With DFT (PBEsol), we obtain for cubic LaAuCu4 (F-43m) a volume of 15.4 Å³/atom.
With r2SCAN+rVV10+SOC, we obtain for tetragonal Sr2Zn2BiSbF2 (P4mm) a volume of 21.9 Å³/atom.
Calculations on Mn3AuN (P-4m2) with HSE12s yield a volume of 14.6 Å³/atom.
Calculations on trigonal KScS2 (P-3m1) with HSE06 hybrid DFT yield a volume of 23.3 Å³/atom. Experiment gives KScS2 (R-3m) a volume of 22.76 Å³/atom (292 K, diffraction).